{"compound": "B2 ZrZn", "method": "DFT-r2SCAN", "cell volume per atom [Å^3/atom]": 18, "measured": "volume 18.56 Å³/atom (diffraction)"}
{"compound": "BaAg2Si2", "space_group": "I4/mmm", "method": "DFT-PBE", "cell volume per atom [Å^3/atom]": 22}
{"compound": "tetragonal Ga2HfZrSe2", "space_group": "#99", "method": "r2SCAN+rVV10", "cell volume per atom [Å^3/atom]": 19}
{"compound": "Ca2BeF6", "space_group": "C2/c", "method": "r2SCAN+rVV10", "cell volume per atom [Å^3/atom]": 11}
{"compound": "tetragonal Pt3Ga2Al4", "space_group": "#139", "method": "DFT-r2SCAN", "cell volume per atom [Å^3/atom]": 17}
{"compound": "triclinic BaSbSe2F", "space_group": "#2", "method": "r2SCAN+rVV10", "cell volume per atom [Å^3/atom]": 27, "measured": "volume 26.88 Å³/atom (293 K, diffraction)"}
{"compound": "orthorhombic Cs2PdCl2F2", "space_group": "#65", "method": "r2SCAN+rVV10", "cell volume per atom [Å^3/atom]": 27}
{"compound": "orthorhombic BaTh2IrPt2", "space_group": "#63", "method": "DFT-PBE", "cell volume per atom [Å^3/atom]": 26}
{"compound": "hexagonal GdScPd", "space_group": "#189", "method": "DFT-r2SCAN", "cell volume per atom [Å^3/atom]": 23}
{"compound": "tetragonal NiThN2", "space_group": "#123", "method": "DFT-r2SCAN", "cell volume per atom [Å^3/atom]": 13}
{"compound": "tetragonal Sr3GeO5", "space_group": "#130", "method": "DFT-r2SCAN", "cell volume per atom [Å^3/atom]": 15}
{"compound": "cubic thorium monoantimonide (ThSb)", "space_group": "#225", "method": "DFT-r2SCAN", "cell volume per atom [Å^3/atom]": 32, "measured": "volume 31.52 Å³/atom (diffraction)"}
{"compound": "cubic Sc2TcCo", "space_group": "#225", "method": "DFT-r2SCAN", "cell volume per atom [Å^3/atom]": 16}
{"compound": "hexagonal Ba3NiGa", "space_group": "#187", "method": "r2SCAN+rVV10", "cell volume per atom [Å^3/atom]": 40}
{"compound": "Ta3BSe", "space_group": "Cmcm", "method": "r2SCAN+rVV10", "cell volume per atom [Å^3/atom]": 16}
{"compound": "monoclinic ZnTiV2O8", "space_group": "#12", "method": "DFT-r2SCAN", "cell volume per atom [Å^3/atom]": 12}
{"compound": "trigonal Ti2N2Se", "space_group": "#164", "method": "DFT-r2SCAN", "cell volume per atom [Å^3/atom]": 13}
{"compound": "orthorhombic PaIrZn", "space_group": "#62", "method": "DFT-PBEsol", "cell volume per atom [Å^3/atom]": 18}
{"compound": "K2PtCl6-type potassium hexahydridosilicate", "method": "DFT-r2SCAN", "cell volume per atom [Å^3/atom]": 13}
{"compound": "TbTc2Si2", "space_group": "I4/mmm", "method": "DFT-r2SCAN", "cell volume per atom [Å^3/atom]": 17}
{"compound": "tetragonal WBe12", "space_group": "#139", "method": "DFT-r2SCAN", "cell volume per atom [Å^3/atom]": 8}
{"compound": "AlOCl", "space_group": "Pmmn", "method": "DFT-r2SCAN", "cell volume per atom [Å^3/atom]": 15, "measured": "volume 16.71 Å³/atom (diffraction)"}
{"compound": "hexagonal LuNiIn", "space_group": "#189", "method": "DFT-r2SCAN", "cell volume per atom [Å^3/atom]": 19}
{"compound": "ThSe", "space_group": "Fm-3m", "method": "r2SCAN+rVV10", "cell volume per atom [Å^3/atom]": 26, "measured": "volume 25.19 Å³/atom (diffraction)"}